C4H10Cl4HfSe2 (P21): theory against experiment

Volume
- calculated, r2SCAN+rVV10: 14.74 Å³/atom
- expt.: 14.99 Å³/atom (120 K, diffraction)